DFT results

When VWO4 [Pc] is calculated with r2SCAN+U, the atomic volume is 12 A^3/atom.
When CdInGaSnN4 [Pc] is calculated with r2SCAN+rVV10, the atomic volume is 14 A^3/atom.
We ran r2SCAN+rVV10 on NbVTe2Cl6O2F8 [Pm] and found that its atomic volume is 18 A^3/atom.
In experiments on V2Te2O7F2 (P-1), the volume is 13.18 Å³/atom (293 K, diffraction). When V2Te2O7F2 [P-1] is calculated with r2SCAN+U+rVV10, the atomic volume is 13 A^3/atom.
We ran DFT (r2SCAN) on CaYCu2Sn2 [P3m1] and found that its atomic volume is 22 A^3/atom.
When K2MnV2O7 [C2/c] is calculated with r2SCAN+rVV10, the atomic volume is 14 A^3/atom.
We ran DFT (r2SCAN) on TiTaWSb [Pmmm] and found that its atomic volume is 17 A^3/atom.
We ran r2SCAN+rVV10 on PbSn2Po2Te [I4/mmm] and found that its atomic volume is 34 A^3/atom.
We ran r2SCAN+U on VOF (vanadium(III) oxyfluoride) [P21/m] and found that its atomic volume is 12 A^3/atom.
We ran DFT (r2SCAN) on YAgOTe [P4/nmm] and found that its atomic volume is 20 A^3/atom.
We ran r2SCAN+rVV10 on CuHf4S8 [F-43m] and found that its atomic volume is 21 A^3/atom.
We ran DFT (r2SCAN) on NaAu3Hf2O6 [C2/m] and found that its atomic volume is 15 A^3/atom.